When ScAlSi2O7 in No. 5 is calculated with DFT-PBE, the formation energy is -3.00 eV/atom.
We ran DFT-PBE on Nd2Fe3CoSi4 in P-4m2 and found that its formation energy is -0.67 eV/atom.
We ran DFT (LDA) on Ti2SiGe in Pmmm and found that its formation energy is -0.58 eV/atom.
We ran DFT-PBEsol on ScGaO3 in Cm and found that its formation energy is -2.70 eV/atom.
When NiTi martensite is calculated with PET-OMat-S (machine-learned potential), the formation energy is -0.40 eV/atom. As measured, NiTi (phase not stated) has a formation enthalpy of -66.53 kJ/mol (298 K).
We ran RPBE on AgLiTa2O6 in R3 (remark: doubtful: it includes the strain energy of another functional's geometry) and found that its formation energy is -2.18 eV/atom.
When Mn5Ga3 in No. 193 is calculated with DFT-PBE, the formation energy is 0.01 eV/atom.
We ran DFT-r2SCAN on PtIrSi in No. 216 and found that its formation energy is -0.73 eV/atom.
We ran optB88-vdW on Rb2Zr2O5 in No. 123 and found that its formation energy is -3.05 eV/atom.
When AgInSn in F-43m is calculated with DFT-PBE, the formation energy is 0.13 eV/atom.
We ran SevenNet-l3i5 (machine-learned potential) on CuInC2O6 in No. 148 and found that its formation energy is -1.23 eV/atom.
When FeCoPd in Imm2 is calculated with DFT-PBE (remark: doubtful: it includes the strain energy of another functional's geometry), the formation energy is 0.06 eV/atom.
When Ta3Ir2Co6Al in No. 8 is calculated with vdW-DF-C09, the formation energy is -0.28 eV/atom.
We ran DFT-PBEsol on CuInCl4 in R-3m and found that its formation energy is -0.69 eV/atom.
When Co2PF in No. 166 is calculated with DFT-PBEsol, the formation energy is -0.62 eV/atom.
We ran PBE+D3(BJ) on TaW2MoSe8 in Pmm2 and found that its formation energy is -0.64 eV/atom.
We ran DFT-PBEsol on Ti3AlC2 in P63/mmc and found that its formation energy is -0.84 eV/atom.
When Sr3HfSnO7 in I4mm is calculated with DFT-PBE (remark: doubtful: it includes the strain energy of another functional's geometry), the formation energy is -2.76 eV/atom.
We ran DFT-PBEsol on LiFeO2 in R3m (remark: not the ground state; doubtful: it includes the strain energy of another functional's geometry) and found that its formation energy is -1.48 eV/atom. As measured, LiFeO2 (alloy, Fm-3m) has a formation enthalpy of -750.7 kJ/mol (solution calorimetry).
We ran DFT-PBE on HfNb7N8 in No. 10 (remark: doubtful: it includes the strain energy of another functional's geometry) and found that its formation energy is -1.09 eV/atom.
We ran PET-MAD-S 1.6 (machine-learned potential) on AuSbAsI in No. 160 and found that its formation energy is 0.09 eV/atom.
When Fe5Co4Pt in P4/mmm is calculated with DFT-PBEsol, the formation energy is -0.04 eV/atom.
When CuBS2 in No. 160 is calculated with PET-OMat-S (machine-learned potential), the formation energy is -0.12 eV/atom.
When InGaAs2 in P3m1 is calculated with PET-OMat-S (machine-learned potential), the formation energy is -0.25 eV/atom.
We ran DFT-PBEsol on BaSrCuO3 in No. 44 and found that its formation energy is -2.08 eV/atom.
We ran DFT-PBEsol on Ni4InGaSn2 in Pmmm and found that its formation energy is -0.18 eV/atom.
When Ga4PAs2Sb in No. 1 (ordering with P1 symmetry, 60% of pairs unlike) is calculated with SCAN (remark: doubtful: it includes the strain energy of another functional's geometry), the formation energy is -0.31 eV/atom.
We ran DFT-r2SCAN on SrPbRu2O6 in No. 31 and found that its formation energy is -1.59 eV/atom.
When In2Te3 in No. 141 is calculated with PET-OMat-S (machine-learned potential) (remark: doubtful: it includes the strain energy of another functional's geometry), the formation energy is -0.14 eV/atom. Experiment gives In2Te3 (F-43m) a formation enthalpy of -191.7 kJ/mol.
When 6H-SiC in P63mc is calculated with DFT-PBE, the formation energy is -0.27 eV/atom. Experiment gives SiC (P63mc) a formation enthalpy of -65.2 kJ/mol (6H, 298 K).
We ran DFT-PBE on In4P2AsSb in No. 8 and found that its formation energy is -0.17 eV/atom.
When BaNi2GeAs in C2/m (C2/m order with 44% unlike pairs) is calculated with DFT-PBEsol, the formation energy is -0.58 eV/atom.